DFT results

Compound  Symmetry  System  experiment  Functional  Remark  Result
FeF2  P42/mnm, No. 136  -  ordered moment = 4.05 μB (for Fe, at a low temperature)  HSEsol  -  calculated min. direct gap 3.731 eV; largest atomic spin magnetic moment 3.718 μB
cubic perovskite NbKO3  -  -  -  GW (G0W0@PBE)  -  calculated min. direct gap 3.299 eV
SrPbTi2O6  I-42m  -  -  DFT-HSE06  -  calculated min. direct gap 3.370 eV
TiSiC2  R3m  +2% biaxial strain in the (0001) plane  -  GW (G0W0@PBEsol)  -  calculated min. direct gap 2.018 eV
alpha-quartz SiO2  -  -  SiO2 (P42/mnm): optical gap = 8.75 eV (single crystal, 290 K, optical absorption threshold)  HSE06@PBE  -  calculated min. direct gap 7.968 eV
B1 RbF  -  -  band gap = 10.3 eV  GW (G0W0@PBE)  -  calculated min. direct gap 8.839 eV
NbTaAl2O8  Cm, No. 8  ε_biax = -3% in the (001) plane, all other strains zero  -  DFT-PBE  -  calculated min. direct gap 3.401 eV
In2GeSiO7  Cm  -  -  PBE+D3(BJ)  -  calculated min. direct gap 2.132 eV
Hg2Pb2S3Se  P3m1, No. 156  pressure: 3 GPa  -  HSE06@PBE  doubtful: the step to a band edge, which was taken from another method's bands, may not hold here  calculated min. direct gap 1.130 eV
MgKF3 fluoroperovskite  -  +3.6% (001) biaxial strain  -  GW (G0W0@PBE)  -  calculated min. direct gap 10.97 eV
GaInSSe  P3m1, No. 156  +3% (0001) biaxial strain  -  PBE+D3(BJ)  -  calculated min. direct gap 0.360 eV
Mg3SeTe2  Imm2, No. 44  +0.75% (010) biaxial strain  -  HSE06@PBE  -  calculated min. direct gap 2.973 eV
ordered Ge0.2Si0.8  Cm, No. 8  +0.5% (100) biaxial strain  -  PBE0@PBE  -  calculated min. direct gap 2.142 eV
Au2Rb5CsGe8  Pmm2, No. 25  -2.4% (001) biaxial strain  -  PBE0@PBE  doubtful: the step to a band edge, which was taken from another method's bands, may not hold here  calculated min. direct gap 2.097 eV
SnHf2GeO8  Immm, No. 71  -1.6% (001) biaxial strain  -  DFT-HSE06  -  calculated min. direct gap 3.752 eV
NbTaNa2O6  Pmm2, No. 25  pressure: 6 GPa  -  HSE06@PBE  -  calculated min. direct gap 4.088 eV